Computed values

CsSrBr3 (R3c)
functional: MACE-MPA-0 (machine-learned potential)
remark: doubtful
average volume per atom: 42.5 Å3/atom

TaCu2Al (P4/mmm)
functional: PET-OMat-S (machine-learned potential)
average volume per atom: 14.0 Å3/atom

Sc2Te3 (R-3)
functional: MACE-MPA-0 (machine-learned potential)
average volume per atom: 30.8 Å3/atom
experiment: Sc2Te3 (Fddd): volume = 29.41 Å³/atom (298 K, diffraction)

Sc4TiSb5 (I4/mmm)
functional: PET-OMat-S (machine-learned potential)
average volume per atom: 24.8 Å3/atom

MgIrZn2 (Fmmm)
functional: TM
average volume per atom: 14.1 Å3/atom

Mg4Mn3CdS4Te4 (Cm)
functional: PBEsol
average volume per atom: 26.7 Å3/atom

LaSO (Cmce)
functional: PBEsol
average volume per atom: 18.9 Å3/atom
experiment: volume = 19.43 Å³/atom (diffraction)

NaBaHgBi (F-43m)
functional: HSE06
average volume per atom: 34.0 Å3/atom

MgZn3Se2S2 (Cmm2)
functional: HSE06
average volume per atom: 22.2 Å3/atom

HfZr3Sn2S4Se8 (Cm)
functional: MACE-MPA-0+D3(BJ) (machine-learned potential)
average volume per atom: 23.8 Å3/atom

Ti6CN3 (P21/m)
functional: PBEsol
average volume per atom: 10.9 Å3/atom

Ta3Nb4 (I4/mmm)
functional: r²SCAN
average volume per atom: 18.0 Å3/atom

NiCl2 (P63mc)
functional: rVV10
average volume per atom: 20.0 Å3/atom
experiment: NiCl2 (R-3m): volume = 20.31 Å³/atom (diffraction)

W6Mo (Fmmm)
functional: PBEsol
average volume per atom: 15.6 Å3/atom

Sc5AgSeS7 (R3m)
functional: HSE06
average volume per atom: 22.5 Å3/atom

Sr4Au2N (I4/mmm)
functional: r²SCAN
average volume per atom: 29.5 Å3/atom

PtCoNi2Si2 (P4mm)
functional: LDA
average volume per atom: 11.6 Å3/atom

Sc6Pd2Ga3Sn (I4mm)
functional: PBEsol
average volume per atom: 18.6 Å3/atom

K2RuBr6 (C2/m)
functional: PBEsol
average volume per atom: 29.2 Å3/atom

Nb2Mo2S3Se5 (Cm)
functional: r2SCAN+rVV10
average volume per atom: 20.3 Å3/atom

Pt2Pd6AsP (Cm)
functional: PET-MAD-S 1.6 (machine-learned potential)
average volume per atom: 15.6 Å3/atom

Co6AlAgCu6 (Pm)
functional: EAM (force field)
average volume per atom: 12.4 Å3/atom

Ti5MnRh4 (P4/mmm)
functional: PET-OMat-S (machine-learned potential)
average volume per atom: 14.6 Å3/atom

K2Cu2Si3C (I4mm)
functional: r²SCAN
average volume per atom: 34.4 Å3/atom